Calculated properties

Mg2Si (Fm-3m) | r2SCAN0 | computed energy band gap: 1.35 eV; vs measured: band gap 0.77 eV (antifluorite, 0 K)
ordered Ba0.8Ca0.2Se (R-3m, no. 166) | DD-RSH-CAM | computed energy band gap: 3.03 eV
TiNi6In (P4/mmm), on the lattice of VNi6In | LDA | computed energy band gap: 0.00 eV
chalcopyrite CuAlTe2, (100) in-plane biaxial strain of -1.5% | r2SCAN0 | computed energy band gap: 3.07 eV; vs measured: unstrained CuAlTe2 (I-42d): band gap 2.06 eV
ordered Hf0.5Zr0.5NbV2Ge2 (I4mm, no. 107) | HSE06 | computed energy band gap: 0.00 eV
Ti2S3 (C2/m, no. 12), lattice parameters set to Sc2S3 values | PBEsol+DMFT | computed energy band gap: 0.00 eV
AuBS2 (P21), on the lattice of AgBS2 | HSE06 | computed energy band gap: 1.54 eV
Sr2Co2OSe2F2 (I4/mmm), at 12 GPa | r2SCAN | computed energy band gap: 0.00 eV
Re2CoSn3 (Cmmm, no. 65) | LDA (VWN) | computed energy band gap: 0.00 eV
BeCN2 (I-4m2, no. 119) | WC | computed energy band gap: 3.68 eV
ordered CsAuZn0.5Hg0.5Te2 (C222, no. 21) | evGW0@PBEsol | computed energy band gap: 1.91 eV
In2C (P63/mmc, no. 194) | HISS (remark: doubtful) | computed energy band gap: 0.38 eV
AlInGa4P2As4 (C222) | PBEsol+D3 | computed energy band gap: 1.00 eV
B2Al3P3Sb2 (R3m, no. 160) | r2SCAN+rVV10+SOC | computed energy band gap: 0.00 eV
Na2CdSTe (P3m1, no. 156), sheared by +2.25% between the [1-100] and [0001] axes | r2SCAN | computed energy band gap: 1.89 eV
TiO2(H) | DD-r2SCANH | computed energy band gap: 4.77 eV; vs measured: TiO2 (I41/amd): band gap 3.4 eV
cooperite (PtS), -1% [100] uniaxial strain | GW (G₀W₀@r2SCAN) | computed energy band gap: 1.26 eV; vs measured: unstrained PtS (P42/mmc): optical gap 0.8 eV (300 K, direct)
ordered Sr0.25Ca0.75Te0.5S0.5 (Cmmm, no. 65), +1.5% biaxial strain in (001), no Poisson relaxation | HSE06 | computed energy band gap: 2.77 eV
TiIrZnAl (F-43m, no. 216), -3% [111] uniaxial strain | HSE06 | computed energy band gap: 0.68 eV
ordered LaCo2BSi0.5Ge0.5 (Amm2, no. 38) | rev-vdW-DF2 | computed energy band gap: 0.00 eV
PbMg2CdTeSSe2 (P1) | EV93 | computed energy band gap: 2.03 eV
WTi5 (R32, no. 155) | PBEsol+SOC | computed energy band gap: 0.00 eV
Ta2O5 (Pmmn, no. 59), under uniaxial strain of +3% in the [010] direction, other dimensions fixed | HSE06 | computed energy band gap: 3.66 eV; vs measured: Ta2O5 (phase not stated): band gap 4.0 eV (n-type)
L12 PtNi3 (Pm-3m, no. 221) | r2SCAN | computed energy band gap: 0.00 eV